Relaxed structures from a DFT study of Br on F's site in YOF (R-3m)

They can include metastable forms and reference structures, such as a clean host or a free molecule. Learned potentials proposed many of the starting structures, and made any amorphous part.

A periodic cell (BrF21O22Y22, charge +3, net moment 1 μB), relaxed in HSE06 with forces of up to 0.15 eV/Å left:
66
Lattice="7.5924 -6.5752 0 -7.5924 -2.1917 6.2998 -1.8981 -7.6711 -6.2998" pbc="T T T"
F -0.01 -8.78 -5.598
Y 3.807 -13.158 -4.713
Y -1.841 -9.845 -4.6
Y 1.869 -9.938 -4.508
O 0.039 -11.009 -3.988
O -1.946 -7.636 -4.022
O 2.002 -14.174 -3.919
O 3.774 -11.102 -3.89
O 1.834 -7.777 -3.946
O 5.688 -9.791 -2.371
O -0.067 -13.219 -2.339
O -5.697 -9.862 -2.281
O -1.82 -9.881 -2.343
O 0.019 -6.56 -2.336
O 1.857 -9.843 -2.207
Y -1.726 -7.784 -1.882
Y 5.719 -7.653 -1.773
O -3.688 -6.654 -1.833
Y 0.044 -4.352 -1.8
Y -3.787 -10.979 -1.724
Y -0.012 -11.028 -1.747
Y 3.806 -10.772 -1.717
Y -5.859 -7.736 -1.727
Y 1.882 -7.651 -1.688
F 0.049 -2.233 -0.751
F -5.697 -12.071 -0.682
F 1.772 -12.09 -0.72
F -1.922 -12.05 -0.714
F -7.633 -8.792 -0.702
F 3.821 -8.704 -0.724
F 1.871 -5.467 -0.693
F -1.739 -5.213 -0.658
F -3.69 -9.027 -0.586
F -0.137 -8.598 -0.511
Br -3.544 -6.689 0.078
F 5.72 -7.671 0.637
F 3.803 -4.419 0.635
F -1.911 -14.227 0.657
F 0.002 -10.941 0.694
F -5.757 -7.819 0.731
F 1.985 -7.661 0.74
F -3.829 -11.129 0.804
F 0.094 -4.315 0.758
F -3.787 -4.229 0.753
Y -1.897 -12.08 1.717
Y -7.599 -8.772 1.716
Y 1.919 -5.495 1.719
Y -5.779 -5.407 1.697
Y -3.905 -9.054 1.808
Y 0.083 -8.809 1.791
Y 3.834 -8.715 1.773
Y -1.71 -5.251 1.778
O -3.611 -6.687 2.013
O -1.892 -9.797 2.213
O -0.056 -6.611 2.204
O 1.915 -9.868 2.322
O -7.592 -6.557 2.264
O -1.842 -3.187 2.34
O -5.588 -5.535 3.896
O 0.014 -8.775 4.014
O -3.829 -8.737 3.978
O -1.938 -5.483 3.954
Y -0.034 -6.603 4.53
Y -3.788 -6.582 4.606
Y -5.667 -3.323 4.573
F -1.9 -7.666 5.586

A periodic cell (BrF21O22Y22, charge +2), relaxed in DD-RSH-CAM with forces of up to 0.19 eV/Å left:
66
Lattice="7.5924 -6.5752 0 -7.5924 -2.1917 6.2998 -1.8981 -7.6711 -6.2998" pbc="T T T"
F -0.008 -8.791 -5.588
Y 3.813 -13.16 -4.693
Y -1.836 -9.865 -4.59
Y 1.897 -9.938 -4.497
O 0.063 -11.014 -3.979
O 1.851 -7.774 -3.952
O -1.944 -7.652 -4.023
O 2.009 -14.177 -3.918
O 3.788 -11.105 -3.89
O 5.687 -9.767 -2.386
O -0.041 -13.232 -2.33
O -5.712 -9.874 -2.305
O -1.803 -9.887 -2.345
O 0.024 -6.577 -2.342
O 1.882 -9.857 -2.201
Y -1.739 -7.781 -1.877
O -3.664 -6.653 -1.866
Y 5.703 -7.647 -1.78
Y 0.053 -4.349 -1.804
Y -3.783 -11.002 -1.742
Y 0.008 -11.04 -1.747
Y 3.847 -10.822 -1.696
Y -5.791 -7.746 -1.703
Y 1.899 -7.661 -1.7
F -5.686 -12.069 -0.681
F -1.905 -12.051 -0.713
F 1.77 -12.094 -0.707
F -7.623 -8.807 -0.709
F 3.829 -8.704 -0.736
F 1.873 -5.472 -0.689
F -1.67 -5.138 -0.691
F 0.053 -2.241 -0.743
F -3.774 -9.135 -0.634
F -0.137 -8.594 -0.508
Br -3.529 -6.716 0.137
F 5.721 -7.676 0.642
F 3.814 -4.421 0.637
F -1.904 -14.229 0.661
F 0.009 -10.94 0.698
F 1.989 -7.663 0.74
F -3.816 -11.137 0.832
F -5.832 -7.823 0.759
F 0.106 -4.322 0.803
F -3.809 -4.162 0.761
Y -1.898 -12.066 1.721
Y -7.604 -8.778 1.724
Y 1.925 -5.498 1.731
Y -5.757 -5.421 1.709
Y -3.913 -8.995 1.777
Y 0.083 -8.811 1.792
Y 3.831 -8.718 1.772
Y -1.752 -5.281 1.764
O -3.649 -6.652 2.11
O -1.902 -9.768 2.198
O -0.057 -6.615 2.206
O 1.898 -9.874 2.33
O -7.593 -6.547 2.277
O -1.843 -3.209 2.334
O -5.585 -5.523 3.915
O 0.009 -8.78 4.014
O -3.829 -8.743 3.982
O -1.912 -5.501 3.967
Y -0.018 -6.609 4.53
Y -3.776 -6.584 4.593
Y -5.668 -3.32 4.574
F -1.894 -7.67 5.595

A periodic cell (BrF21O22Y22, charge +1, net moment 1 μB), relaxed in DD-RSH-CAM with forces of up to 0.19 eV/Å left:
66
Lattice="7.5924 -6.5752 0 -7.5924 -2.1917 6.2998 -1.8981 -7.6711 -6.2998" pbc="T T T"
F 0.006 -8.783 -5.652
Y 3.772 -13.127 -4.609
Y -1.858 -9.838 -4.625
Y 1.863 -9.914 -4.53
O -1.896 -7.642 -4.167
O 0.001 -10.976 -4.015
O 3.787 -10.947 -4.024
O 1.778 -7.777 -3.929
O -1.856 -9.83 -2.373
O -3.785 -6.564 -2.381
O -0.01 -6.562 -2.368
O 0.01 -13.133 -2.268
O 1.889 -9.907 -2.268
O 5.697 -9.828 -2.344
O 3.725 -6.604 -2.211
Y -1.891 -7.66 -2.013
Y 3.828 -10.96 -1.757
Y -5.683 -7.68 -1.768
Y -0.003 -4.39 -1.799
Y -3.805 -10.885 -1.71
Y -0.013 -10.949 -1.743
Y 1.814 -7.725 -1.659
Y 5.698 -7.7 -1.716
F -3.909 -8.827 -0.915
F -1.847 -5.295 -0.842
F -5.701 -12.075 -0.659
F 1.948 -12.102 -0.657
F -1.922 -11.977 -0.691
F 0 -8.763 -0.712
F 3.771 -8.814 -0.668
F -7.575 -8.744 -0.685
F 0.043 -2.251 -0.742
F 1.834 -5.468 -0.642
F 5.685 -7.674 0.635
Br -2.187 -7.513 0.649
F -1.903 -14.193 0.661
F -3.85 -10.916 0.724
F 0.003 -10.932 0.69
F 1.863 -7.688 0.73
F 3.791 -4.407 0.682
F -5.642 -7.753 0.762
F -3.734 -4.404 0.782
F -0.027 -4.343 0.755
Y -1.912 -12.039 1.732
Y -7.583 -8.74 1.67
Y 3.774 -8.749 1.732
Y -5.752 -5.445 1.658
Y 0.039 -8.792 1.843
Y 1.888 -5.488 1.773
Y -3.975 -8.995 1.942
Y -1.786 -5.209 1.888
O 1.876 -9.893 2.293
O 3.789 -6.574 2.283
O -7.596 -6.549 2.255
O -1.88 -3.132 2.345
O -1.93 -9.876 2.351
O -3.85 -6.572 2.359
O 0.021 -6.533 2.365
O -5.587 -5.548 3.923
O 0.018 -8.775 4.041
O -1.915 -5.426 4.038
O -3.865 -2.219 3.967
Y 0.023 -6.559 4.59
Y -5.667 -3.321 4.555
Y -3.774 -6.59 4.696
F -1.897 -7.652 5.593

A periodic cell (BrF21O22Y22), relaxed in DD-RSH-CAM with forces of up to 0.12 eV/Å left:
66
Lattice="7.5924 -6.5752 0 -7.5924 -2.1917 6.2998 -1.8981 -7.6711 -6.2998" pbc="T T T"
F 0.016 -8.791 -5.639
Y 3.738 -13.115 -4.654
Y -1.898 -9.885 -4.629
Y 1.886 -9.879 -4.563
O -1.917 -7.648 -4.229
O 3.802 -10.942 -4.062
O -0.015 -10.971 -4.03
O 1.835 -7.706 -3.973
O -1.887 -9.824 -2.389
O -3.818 -6.562 -2.426
O -0.03 -6.576 -2.386
O 0.005 -13.129 -2.271
O -5.746 -9.862 -2.315
O 1.924 -9.907 -2.349
O 5.68 -9.825 -2.333
O 3.737 -6.599 -2.214
Y -1.929 -7.645 -2.085
Y 3.807 -10.962 -1.782
Y 0.006 -10.937 -1.762
Y -5.694 -7.66 -1.775
Y -0.041 -4.395 -1.762
Y -3.798 -10.875 -1.708
Y 1.833 -7.717 -1.712
Y 5.678 -7.689 -1.699
F -3.928 -8.787 -0.865
F -1.923 -5.336 -0.878
F 0.124 -8.861 -0.837
F 1.932 -12.067 -0.668
F -5.676 -12.034 -0.667
F -1.889 -11.952 -0.69
F 3.747 -8.812 -0.679
F -7.559 -8.735 -0.669
F -0.036 -2.233 -0.669
F 1.815 -5.519 -0.65
Br -1.89 -7.657 0.543
F -1.891 -14.17 0.653
F -3.802 -10.88 0.724
F 0.016 -10.92 0.74
F -5.657 -7.688 0.742
F 1.848 -7.721 0.75
F 5.628 -7.684 0.663
F -3.758 -4.405 0.744
F -0.073 -4.405 0.74
F 3.764 -4.385 0.674
Y -1.893 -12.012 1.738
Y 3.78 -8.759 1.747
Y -7.579 -8.728 1.669
Y -5.672 -5.498 1.769
Y 1.854 -5.492 1.763
Y -3.907 -8.821 1.908
Y 0.105 -8.842 1.919
Y -1.917 -5.344 1.913
O -7.589 -6.56 2.284
O 3.76 -6.568 2.27
O -1.909 -3.208 2.339
O -1.905 -9.857 2.399
O 1.943 -9.921 2.352
O -3.824 -6.563 2.418
O 0.014 -6.558 2.417
O 0.04 -8.788 4.096
O -5.716 -5.492 4.061
O -1.903 -5.42 4.083
Y -3.828 -6.567 4.61
Y 0.014 -6.546 4.608
Y -5.661 -3.314 4.612
F -1.908 -7.657 5.594

A periodic cell (BrF21O22Y22, charge -1, net moment 1 μB), relaxed in DD-RSH-CAM with forces of up to 0.24 eV/Å left:
66
Lattice="7.5924 -6.5752 0 -7.5924 -2.1917 6.2998 -1.8981 -7.6711 -6.2998" pbc="T T T"
F 0.011 -8.763 -5.634
Y 3.715 -13.12 -4.67
Y -1.897 -9.941 -4.581
Y 1.901 -9.861 -4.581
O -1.938 -7.637 -4.232
O 0.043 -10.935 -4.066
O 3.808 -10.934 -4.071
O 1.845 -7.697 -3.979
O 1.918 -9.901 -2.362
O -1.856 -9.732 -2.355
O -0.02 -6.611 -2.383
O -3.858 -6.546 -2.444
O -5.757 -9.86 -2.307
O 5.687 -9.808 -2.334
O 0.058 -13.142 -2.238
O 3.736 -6.624 -2.202
Y -1.969 -7.588 -2.095
Y 3.79 -10.954 -1.789
Y -0.037 -10.948 -1.796
Y -5.689 -7.677 -1.778
Y -0.038 -4.401 -1.773
Y -3.741 -10.884 -1.732
Y 1.825 -7.738 -1.702
Y 5.699 -7.682 -1.699
F -1.934 -5.373 -1.018
F -3.905 -8.783 -0.89
F -5.699 -12.024 -0.652
F 1.953 -12.048 -0.651
F 0.196 -8.929 -0.717
F 3.733 -8.84 -0.676
F -7.569 -8.733 -0.664
F 1.81 -5.51 -0.664
F -1.89 -11.94 -0.638
F -0.037 -2.239 -0.646
Br -1.893 -7.585 0.548
F -1.892 -14.165 0.648
F 5.602 -7.665 0.641
F -3.797 -10.866 0.718
F -5.652 -7.696 0.729
F 1.864 -7.693 0.738
F -3.713 -4.434 0.744
F -0.1 -4.432 0.651
F 3.772 -4.389 0.668
F 0.013 -10.978 0.774
Y -1.887 -12.014 1.747
Y -7.586 -8.749 1.664
Y 3.76 -8.739 1.744
Y -5.653 -5.506 1.765
Y 1.799 -5.466 1.807
Y 0.104 -8.859 1.89
Y -3.9 -8.817 1.92
Y -1.821 -5.299 1.993
O 1.946 -9.926 2.334
O -7.585 -6.587 2.288
O 3.746 -6.563 2.267
O -1.966 -3.144 2.326
O -1.907 -9.848 2.381
O 0.035 -6.662 2.411
O -3.846 -6.59 2.438
O 0.042 -8.812 4.09
O -5.731 -5.481 4.058
O -1.978 -5.455 4.145
Y -3.854 -6.58 4.619
Y 0.015 -6.488 4.588
Y -5.662 -3.307 4.614
F -1.904 -7.667 5.59

A periodic cell (BrF21O22Y22, charge -2), relaxed in DD-RSH-CAM:
66
Lattice="7.5924 -6.5752 0 -7.5924 -2.1917 6.2998 -1.8981 -7.6711 -6.2998" pbc="T T T"
F 0.048 -8.792 -5.639
Y 3.705 -13.217 -4.596
Y 1.898 -9.881 -4.588
Y -1.99 -9.806 -4.567
O -1.832 -7.556 -4.317
O 3.808 -10.936 -4.068
O -0.003 -10.955 -4.029
O 1.877 -7.681 -3.986
O 1.934 -9.868 -2.393
O 0.004 -13.135 -2.264
O -5.799 -9.909 -2.257
O -1.753 -9.845 -2.306
O 5.693 -9.792 -2.348
O -0.056 -6.636 -2.342
O -3.885 -6.399 -2.342
Y -2.151 -7.701 -2.179
O 3.756 -6.591 -2.23
Y 0.059 -10.96 -1.761
Y 3.802 -10.887 -1.766
Y -3.768 -10.767 -1.788
Y -5.625 -7.704 -1.84
Y 1.827 -7.71 -1.708
Y 5.69 -7.668 -1.741
Y -0.049 -4.428 -1.74
F -1.938 -5.239 -0.818
F -5.674 -12.055 -0.673
F -1.866 -11.937 -0.694
F -3.97 -8.786 -0.673
F 3.737 -8.79 -0.672
F -7.559 -8.735 -0.654
F 1.821 -5.518 -0.682
F -0.031 -2.245 -0.654
F 1.896 -11.995 -0.635
F 0.394 -9.037 -0.586
Br -1.758 -7.671 0.415
F -1.851 -14.104 0.63
F 5.627 -7.683 0.565
F -3.783 -10.898 0.719
F -0.046 -4.43 0.725
F 3.762 -4.382 0.65
F 1.881 -7.654 0.784
F -5.665 -7.628 0.761
F -3.78 -4.416 0.761
F 0.008 -11.005 0.852
Y -1.902 -12.027 1.73
Y -7.543 -8.715 1.697
Y 3.9 -8.683 1.827
Y -5.664 -5.485 1.776
Y 1.814 -5.454 1.767
Y -3.869 -8.807 1.856
Y 0.165 -8.846 1.886
Y -1.907 -5.407 1.898
O 3.656 -6.494 2.23
O -7.587 -6.581 2.339
O -1.885 -3.337 2.284
O 1.967 -9.916 2.366
O -1.9 -9.824 2.362
O -3.793 -6.588 2.395
O 0.007 -6.582 2.428
O 0.044 -8.795 4.091
O -5.699 -5.511 4.059
O -1.895 -5.431 4.082
Y -3.797 -6.559 4.609
Y 0.028 -6.532 4.624
Y -5.677 -3.336 4.635
F -1.894 -7.652 5.606

A periodic cell (BrF21O22Y22, charge +1, net moment 1 μB), relaxed in DD-RSH-CAM with forces of up to 0.11 eV/Å left:
66
Lattice="7.5924 -6.5752 0 -7.5924 -2.1917 6.2998 -1.8981 -7.6711 -6.2998" pbc="T T T"
F 0.015 -8.773 -5.623
Y 3.748 -13.125 -4.629
Y -1.899 -9.86 -4.623
Y 1.903 -9.855 -4.578
O -1.923 -7.652 -4.171
O -0.002 -10.967 -4.058
O 3.795 -10.955 -4.066
O 1.88 -7.682 -3.991
O -0.124 -13.205 -2.385
O 1.913 -9.908 -2.378
O -1.886 -9.831 -2.371
O -3.851 -6.576 -2.406
O -5.716 -9.816 -2.261
O 5.667 -9.822 -2.33
O -0.037 -6.619 -2.347
Y -1.968 -7.65 -2.015
Y -0.007 -10.96 -1.802
Y 3.782 -10.956 -1.795
Y -5.733 -7.65 -1.769
Y -3.784 -10.85 -1.677
Y 1.841 -7.732 -1.731
Y 5.664 -7.695 -1.72
Y -0.06 -4.413 -1.749
F -1.976 -5.342 -0.9
F 0.173 -8.965 -0.778
F 1.849 -12.09 -0.727
F -5.683 -12.041 -0.683
F -1.867 -11.981 -0.673
F 3.733 -8.789 -0.678
F -7.595 -8.719 -0.651
F -3.805 -8.722 -0.741
F 1.825 -5.528 -0.662
F -0.027 -2.228 -0.667
F 5.63 -7.656 0.647
Br -1.606 -7.5 0.643
F -1.915 -14.2 0.657
F -3.798 -10.898 0.7
F -5.669 -7.681 0.723
F -3.805 -4.384 0.713
F 3.771 -4.387 0.653
F 0.048 -11.004 0.787
F 1.831 -7.723 0.79
F -0.111 -4.408 0.76
Y -1.908 -12.046 1.748
Y -7.571 -8.757 1.709
Y 3.765 -8.7 1.75
Y 1.928 -5.437 1.662
Y -3.85 -8.8 1.834
Y -5.697 -5.548 1.78
Y 0.157 -9.031 1.897
Y -2.052 -5.21 1.902
O -1.886 -9.882 2.347
O -7.61 -6.601 2.309
O 0.004 -6.559 2.346
O 3.756 -6.537 2.263
O -1.943 -3.132 2.346
O 2.009 -9.965 2.385
O -3.821 -6.546 2.376
O -3.836 -8.781 4.039
O 0.048 -8.785 4.064
O -5.724 -5.517 4.062
O -1.891 -5.397 4.056
Y -3.832 -6.581 4.583
Y -5.646 -3.324 4.635
Y -0.036 -6.578 4.697
F -1.915 -7.649 5.581

A periodic cell (BrF21O22Y22, charge +4), relaxed in DD-RSH-CAM with forces of up to 0.20 eV/Å left:
66
Lattice="7.5924 -6.5752 0 -7.5924 -2.1917 6.2998 -1.8981 -7.6711 -6.2998" pbc="T T T"
F -0.034 -8.737 -5.617
Y 3.818 -13.154 -4.831
Y -1.785 -9.77 -4.613
Y 1.888 -10.021 -4.438
O 0.05 -11.021 -3.981
O -1.975 -7.575 -3.998
O 1.794 -7.888 -3.907
O 2.091 -14.148 -3.848
O 3.781 -11.228 -3.77
O -0.075 -13.232 -2.353
O -1.736 -9.831 -2.368
O 5.695 -9.799 -2.369
O 0.062 -6.562 -2.396
O -5.718 -9.862 -2.277
O 1.89 -9.902 -2.13
Y -1.656 -7.773 -1.919
Y 5.716 -7.637 -1.814
Y 0.073 -4.349 -1.845
Y -0.011 -11.061 -1.743
Y -3.817 -10.969 -1.732
Y -5.909 -7.766 -1.653
Y 1.89 -7.656 -1.67
Y 3.853 -10.764 -1.628
O -3.69 -6.664 -1.044
F -1.97 -12.051 -0.785
F 0.059 -2.199 -0.821
F -5.714 -12.084 -0.683
F -7.717 -8.785 -0.746
F 3.844 -8.719 -0.689
F 1.874 -5.438 -0.702
F -1.62 -5.314 -0.712
F 1.729 -12.198 -0.606
F -3.615 -9.146 -0.569
F -0.113 -8.478 -0.5
Br -3.045 -6.902 0.5
F -1.949 -14.198 0.618
F -5.714 -8.112 0.572
F 5.748 -7.617 0.58
F 3.815 -4.43 0.633
F -0.051 -10.878 0.653
F 0.146 -4.196 0.713
F -3.848 -11.273 0.85
F 2.047 -7.593 0.754
F -3.717 -4.339 0.775
Y -1.905 -12.117 1.727
Y -7.582 -8.774 1.682
Y 1.956 -5.488 1.727
Y -5.865 -5.283 1.658
Y -1.576 -5.026 1.725
Y -3.99 -9.221 1.767
Y 0.049 -8.765 1.773
Y 3.843 -8.65 1.789
O -4.075 -6.823 1.842
O -1.923 -9.821 2.198
O -7.577 -6.554 2.204
O -0.061 -6.545 2.154
O 1.901 -9.794 2.285
O -1.806 -3.046 2.346
O -5.582 -5.508 3.844
O -2.02 -5.468 3.822
O -3.856 -8.73 3.935
O -0.017 -8.742 3.961
Y -0.078 -6.583 4.476
Y -3.827 -6.559 4.644
Y -5.689 -3.301 4.562
F -1.926 -7.616 5.511

A periodic cell (BrF21O22Y22, charge +4), relaxed in HSE06 with forces of up to 0.30 eV/Å left:
66
Lattice="7.5924 -6.5752 0 -7.5924 -2.1917 6.2998 -1.8981 -7.6711 -6.2998" pbc="T T T"
F -0.021 -8.739 -5.624
Y 3.809 -13.154 -4.836
Y -1.785 -9.763 -4.615
Y 1.886 -10.023 -4.436
O 0.044 -11.018 -3.977
O -1.983 -7.566 -4.004
O 1.782 -7.886 -3.907
O 2.088 -14.141 -3.849
O 3.78 -11.233 -3.766
O -0.072 -13.229 -2.354
O -1.749 -9.834 -2.37
O 5.693 -9.806 -2.367
O 0.05 -6.555 -2.395
O -5.715 -9.863 -2.273
O 1.885 -9.896 -2.129
Y -1.68 -7.771 -1.925
Y 5.711 -7.64 -1.814
Y 0.074 -4.346 -1.848
Y -0.017 -11.051 -1.742
Y -3.817 -10.973 -1.73
Y -5.898 -7.761 -1.655
Y 1.877 -7.659 -1.671
Y 3.846 -10.778 -1.62
O -3.68 -6.66 -1.046
F -1.966 -12.053 -0.776
F 0.055 -2.201 -0.815
F -5.715 -12.084 -0.683
F -7.716 -8.781 -0.745
F 3.84 -8.723 -0.679
F 1.866 -5.444 -0.707
F -1.626 -5.315 -0.706
F 1.758 -12.178 -0.629
F -3.608 -9.134 -0.574
F -0.131 -8.489 -0.503
Br -3.01 -6.932 0.521
F -1.942 -14.198 0.614
F -5.708 -8.079 0.586
F 5.744 -7.627 0.581
F 3.806 -4.428 0.627
F -0.053 -10.881 0.651
F 2.034 -7.601 0.748
F 0.165 -4.198 0.705
F -3.851 -11.277 0.836
F -3.712 -4.352 0.792
Y -1.904 -12.118 1.727
Y -7.584 -8.771 1.682
Y 1.952 -5.488 1.726
Y -5.848 -5.292 1.652
Y -1.578 -5.011 1.728
Y -3.995 -9.219 1.776
Y 0.049 -8.77 1.768
Y 3.839 -8.656 1.79
O -4.041 -6.814 1.893
O -0.075 -6.55 2.143
O -1.921 -9.816 2.191
O -7.57 -6.556 2.2
O 1.907 -9.797 2.281
O -1.81 -3.031 2.348
O -5.579 -5.507 3.84
O -2.019 -5.467 3.824
O -3.857 -8.736 3.941
O -0.017 -8.744 3.961
Y -0.074 -6.579 4.472
Y -3.826 -6.565 4.628
Y -5.689 -3.301 4.556
F -1.924 -7.621 5.502

A periodic cell (BrF21O22Y22, charge +3, net moment 1 μB), relaxed in HSE06:
66
Lattice="7.5924 -6.5752 0 -7.5924 -2.1917 6.2998 -1.8981 -7.6711 -6.2998" pbc="T T T"
F -0.025 -8.779 -5.586
Y 3.809 -13.164 -4.757
Y -1.828 -9.856 -4.609
Y 1.884 -9.955 -4.479
O 0.061 -11.019 -3.974
O -1.968 -7.633 -4.006
O 2.042 -14.171 -3.888
O 3.784 -11.147 -3.861
O 1.817 -7.787 -3.946
O -1.793 -9.903 -2.355
O 5.683 -9.743 -2.413
O -0.043 -13.235 -2.32
O -5.728 -9.888 -2.312
O 0.016 -6.565 -2.342
O 1.876 -9.856 -2.189
Y -1.692 -7.826 -1.9
Y -3.805 -11.005 -1.753
Y 5.699 -7.627 -1.807
Y 0.042 -4.338 -1.819
Y 0.013 -11.052 -1.74
Y 3.85 -10.772 -1.687
Y -5.829 -7.775 -1.69
Y 1.888 -7.648 -1.694
O -3.663 -6.642 -1.669
F 0.044 -2.234 -0.763
F -5.704 -12.072 -0.667
F -1.944 -12.063 -0.74
F 1.832 -12.126 -0.664
F -3.787 -9.125 -0.657
F -7.631 -8.807 -0.698
F 3.826 -8.681 -0.734
F 1.866 -5.461 -0.688
F -1.708 -5.076 -0.687
F -0.113 -8.594 -0.521
Br -3.355 -6.805 0.194
F -1.913 -14.23 0.64
F 5.727 -7.664 0.615
F 3.804 -4.427 0.639
F -0.015 -10.941 0.671
F -5.764 -7.812 0.731
F 1.999 -7.641 0.746
F -3.809 -4.225 0.744
F -3.837 -11.16 0.832
F 0.121 -4.304 0.783
Y -1.908 -12.074 1.704
Y -7.607 -8.767 1.712
Y 1.928 -5.496 1.742
Y -5.799 -5.385 1.697
Y -1.715 -5.215 1.743
Y -3.946 -9.052 1.766
Y 0.068 -8.791 1.778
Y 3.824 -8.709 1.767
O -3.685 -6.637 2.072
O -1.913 -9.755 2.171
O -0.062 -6.593 2.194
O 1.887 -9.858 2.309
O -7.6 -6.554 2.255
O -1.845 -3.17 2.326
O -5.595 -5.518 3.898
O -1.967 -5.505 3.924
O 0.001 -8.764 4
O -3.845 -8.71 3.952
Y -0.04 -6.598 4.51
Y -3.817 -6.568 4.648
Y -5.687 -3.316 4.567
F -1.91 -7.652 5.569

A periodic cell (BrF21O22Y22, charge +1, net moment 1 μB), relaxed in HSE06 with forces of up to 0.12 eV/Å left:
66
Lattice="7.5924 -6.5752 0 -7.5924 -2.1917 6.2998 -1.8981 -7.6711 -6.2998" pbc="T T T"
F 0.017 -8.805 -5.655
Y 3.782 -13.145 -4.602
Y -1.846 -9.858 -4.623
Y 1.876 -9.928 -4.528
O -1.886 -7.667 -4.165
O 0.018 -10.988 -4.009
O 3.795 -10.968 -4.018
O 1.781 -7.785 -3.932
O -1.852 -9.862 -2.365
O 5.712 -9.847 -2.352
O -3.762 -6.585 -2.362
O -0.014 -6.574 -2.358
O 0.021 -13.157 -2.27
O 1.898 -9.913 -2.253
O 3.731 -6.622 -2.217
Y -1.878 -7.698 -2.01
Y 3.838 -10.975 -1.753
Y -5.67 -7.699 -1.769
Y 0.014 -4.403 -1.798
Y 0 -10.974 -1.748
Y -3.797 -10.908 -1.716
Y 1.821 -7.733 -1.662
Y 5.706 -7.715 -1.717
F -3.907 -8.864 -0.872
F -1.83 -5.273 -0.774
F -5.685 -12.088 -0.66
F 1.955 -12.114 -0.665
F -1.904 -12.013 -0.697
F -7.563 -8.767 -0.687
F -0.03 -8.763 -0.698
F 3.798 -8.825 -0.672
F 1.845 -5.484 -0.654
F 0.044 -2.261 -0.741
F 5.699 -7.686 0.64
F -1.899 -14.219 0.662
F -3.83 -10.959 0.726
F 0.006 -10.949 0.689
F 1.877 -7.703 0.719
Br -2.194 -7.525 0.652
F 3.803 -4.423 0.678
F -5.634 -7.758 0.755
F -3.74 -4.41 0.779
F 0.012 -4.349 0.758
Y -1.898 -12.059 1.733
Y -7.581 -8.757 1.671
Y 3.782 -8.763 1.733
Y -5.725 -5.469 1.664
Y 0.041 -8.807 1.832
Y 1.905 -5.501 1.768
Y -3.965 -9.014 1.929
Y -1.77 -5.222 1.873
O -1.918 -9.889 2.346
O 1.887 -9.905 2.291
O -7.579 -6.571 2.252
O -3.794 -6.609 2.331
O 3.804 -6.59 2.283
O -1.875 -3.145 2.339
O 0.029 -6.555 2.352
O -5.576 -5.56 3.921
O 0.029 -8.794 4.037
O -1.9 -5.442 4.035
O -3.85 -2.236 3.97
Y 0.03 -6.575 4.583
Y -5.659 -3.333 4.553
Y -3.757 -6.606 4.674
F -1.886 -7.677 5.584

A periodic cell (BrF21O22Y22, charge +3, net moment 1 μB), relaxed in DD-RSH-CAM with forces of up to 0.13 eV/Å left:
66
Lattice="7.5924 -6.5752 0 -7.5924 -2.1917 6.2998 -1.8981 -7.6711 -6.2998" pbc="T T T"
F -0.03 -8.775 -5.585
Y 3.811 -13.166 -4.77
Y -1.825 -9.853 -4.612
Y 1.887 -9.957 -4.474
O 0.066 -11.023 -3.978
O -1.967 -7.63 -4.004
O 2.046 -14.17 -3.887
O 3.781 -11.161 -3.852
O 1.824 -7.79 -3.943
O -1.775 -9.903 -2.365
O 5.683 -9.738 -2.418
O -0.049 -13.237 -2.323
O -5.731 -9.881 -2.308
O 0.016 -6.57 -2.343
O 1.88 -9.857 -2.19
Y -1.683 -7.836 -1.899
Y -3.807 -11.002 -1.754
Y 5.698 -7.626 -1.809
Y 0.039 -4.339 -1.82
Y 0.017 -11.057 -1.742
Y 3.855 -10.769 -1.684
Y -5.848 -7.772 -1.689
Y 1.894 -7.646 -1.695
O -3.655 -6.648 -1.644
F 0.05 -2.238 -0.763
F -5.7 -12.071 -0.669
F -1.951 -12.062 -0.746
F 1.829 -12.129 -0.659
F -7.645 -8.807 -0.71
F 3.827 -8.686 -0.737
F 1.864 -5.454 -0.688
F -1.715 -5.051 -0.688
F -3.752 -9.154 -0.643
F -0.103 -8.593 -0.524
Br -3.345 -6.81 0.187
F -1.916 -14.227 0.642
F 5.724 -7.657 0.61
F 3.808 -4.428 0.639
F -0.016 -10.942 0.672
F -5.77 -7.851 0.706
F 2.006 -7.633 0.747
F 0.115 -4.303 0.799
F -3.812 -4.221 0.755
F -3.836 -11.171 0.859
Y -1.905 -12.077 1.704
Y -7.601 -8.767 1.71
Y 1.929 -5.496 1.738
Y -5.804 -5.369 1.695
Y -1.715 -5.208 1.738
Y -3.944 -9.064 1.759
Y 0.063 -8.785 1.778
Y 3.824 -8.708 1.769
O -3.715 -6.637 2.059
O -1.913 -9.759 2.176
O -0.062 -6.585 2.2
O 1.878 -9.85 2.311
O -7.594 -6.553 2.255
O -1.844 -3.17 2.326
O -3.844 -8.705 3.948
O -5.595 -5.516 3.897
O -1.976 -5.5 3.916
O -0.004 -8.763 3.997
Y -0.049 -6.597 4.51
Y -5.69 -3.313 4.569
Y -3.821 -6.563 4.663
F -1.912 -7.645 5.566
